## ZnHgAs₂P₂ (space group R3m, rhombohedral), 2/2 superlattice
r²SCAN results
mean density of states in a window of roughly ±0.4 eV centred on E_F: 0.255 states/eV per atom

## Ti3Al (space group Pmmn)
MACE-MPA-0 (machine-learned potential) results
volume per atom: 17 A^3/atom
lab value: Ti3Al (P63/mmc): volume = 16.72 Å³/atom (300 K, diffraction)

## Ta₆RhSb (space group P-4m2, tetragonal), 2/2 superlattice
r²SCAN results
ρ: 15.40 g cm⁻³
average nearest-neighbor distance: 2.647 Å
lattice parameter a: 5.206 Å
lattice constant c: 10.43 Å
mean nearest-neighbour (NN) distance of rhodium for a coordination number of 12: 2.891 Å
mean nearest-neighbour (NN) distance of antimony for a coordination number of 12: 2.934 Å

## HfMn₂As₂ (space group I4/mmm, tetragonal)
PET-OMat-S (machine-learned potential) results
elastic stiffness coefficient c44: 48.21 GPa
highest Γ-point phonon frequency of the simulation cell: 371.1 cm⁻¹
Poisson's ratio (Hill): 0.351
longitudinal sound velocity v_l (polycrystalline): 5.054 km/s
shear sound speed (polycrystalline): 2.421 km/s
Debye temperature from elastic constants: 328.5 K

## Sr₂Y₂CuAgSeSTe₄ (space group Amm2, orthorhombic), 1/1 superlattice
MACE-MPA-0 (machine-learned potential) results
formation energy: -1.3 eV per atom

## Al₂SeSBr₂ (space group Pm, monoclinic)
GW (G0W0@HSE06) results
strong-absorption onset (α = 10 μm⁻¹): 6.364 eV
R at 589 nm: 10.78 %
optical constant n at 589 nm: 1.978
imaginary refractive index (589 nm): 0.000
optical constant n at 193 nm: 2.711
imaginary refractive index (193 nm): 0.171

## Cs2CaMgSb2 (space group P-4m2)
PET-OMat-S (machine-learned potential) results
formation energy: -0.7 eV per atom

## Co₂AlSi₂ (space group P-3m1, trigonal)
r²SCAN results
lattice parameter a: 3.894 Å
lattice constant c: 4.583 Å
ρ: 5.547 g cm⁻³
average nearest-neighbor distance: 2.270 Å
mean nearest-neighbour (NN) distance of cobalt for a coordination number of 11: 2.453 Å

## SrH2S2, sheet, two layers, turned 180°, H over S
HSE06+D3 results
E_vac − E_CBM: 1.1 eV

## trigonal BaSi₂ (space group P-3m1, trigonal)
GGA-PBEsol results
R at 589 nm: 43.90 %
optical constant n at 589 nm: 3.191
imaginary refractive index (589 nm): 2.277
optical constant n at 193 nm: 0.989
imaginary refractive index (193 nm): 2.239

## HfTiIr (space group Imma, orthorhombic)
GAM results
calculated electronic band gap: 0.0 eV

## CuNiO₂ (space group Pmmm, orthorhombic), 1/1 superlattice
MN15-L results
mean density of states in a window of roughly ±0.4 eV centred on E_F: 0.455 states/eV per atom

## Rh₆IrPt (space group P4/mmm, tetragonal), 1/1 superlattice
HSE results
mean density of states in a window of roughly ±0.4 eV centred on E_F: 0.931 states/eV per atom

## TaNbS₄ (space group P-3m1, trigonal), 1/1 superlattice
r2SCAN+D3(BJ) results
formation energy: -1.3 eV per atom

## Ga₂Se₂Te (space group I4₁md, tetragonal)
LDA results
calculated electronic band gap: 1.7 eV

## Hf₂FeIr (space group Fm-3m, cubic)
LAK results
volume per atom: 17 A^3/atom

## NaLiPbGeBr₆ (space group R3, rhombohedral)
PBEsol+D3 results
hole conductivity effective mass (directional harmonic mean): 0.884 mₑ

## Mg2RuIrZn2 (space group Cm), 2 + 2 superlattice
GGA-PBEsol results
mean density of states in a window of roughly ±0.4 eV centred on E_F: 0.562 states/eV per atom
spin polarization near E_F: -10.59 %
maximum atom-resolved spin moment: 0.487 μ_B

## Zr₂PdPtCu₂In₂ (space group P-4m2, tetragonal), 1/1 superlattice
LDA (VWN) results
mean density of states in a window of roughly ±0.4 eV centred on E_F: 0.439 states/eV per atom

## alpha-cristobalite GeO₂
r²SCAN results
conduction-band effective mass: 0.44 mₑ

## LaPdGa₂ (space group Cmcm, orthorhombic)
r²SCAN results
volume per atom: 21 A^3/atom

## Nb₂Fe (space group I4/mmm, tetragonal)
GGA-PBEsol results
volume per atom: 15 A^3/atom

## La₄Se₃S₃ (space group Pm, monoclinic), 1/1 superlattice
GGA-PBEsol results
volume per atom: 28 A^3/atom

## CaMgSn₂O₆ (space group C2/m, monoclinic), 2/2 superlattice
GGA-PBEsol results
conduction-band effective mass: 0.28 mₑ

## Zr2TaSb (space group P4/mmm)
OFR2 results
mean density of states in a window of roughly ±0.4 eV centred on E_F: 0.642 states/eV per atom

## CuAl5 (space group P4/mmm)
HSE results
mean density of states in a window of roughly ±0.4 eV centred on E_F: 0.294 states/eV per atom

## MgZnC₃ (space group P2/c, monoclinic), 2/2 superlattice
r²SCAN results
calculated electronic band gap: 1.1 eV

## Pd₃CuIn (space group C2/c, monoclinic)
GGA-PBEsol results
mean density of states in a window of roughly ±0.4 eV centred on E_F: 0.428 states/eV per atom

## Cs2LaScCd2S6 (space group C2/m), 1 + 1 superlattice
TPSS results
remark: doubtful: it includes the strain energy of another functional's geometry
formation energy: -1.4 eV per atom

## HP3-SiS₂
optB88-vdW results
shear modulus (VRH average): 22.18 GPa
Young's modulus E in the Hill approximation: 54.52 GPa
elastic stiffness coefficient c11: 60.80 GPa
elastic stiffness coefficient c12: 1.88 GPa
elastic stiffness coefficient c13: 35.98 GPa
elastic stiffness coefficient c33: 61.57 GPa

## Mg₂HgAs₂ (space group P3m1, trigonal)
PET-OMat-S (machine-learned potential) results
elastic stiffness coefficient c44: 14.73 GPa
highest Γ-point phonon frequency of the simulation cell: 234.5 cm⁻¹
Poisson's ratio (Hill): 0.377
longitudinal sound velocity v_l (polycrystalline): 3.479 km/s
shear sound speed (polycrystalline): 1.546 km/s
Debye temperature from elastic constants: 184.4 K

## IrAl₅ (space group P4/mmm, tetragonal)
SCAN results
mean density of states in a window of roughly ±0.4 eV centred on E_F: 0.321 states/eV per atom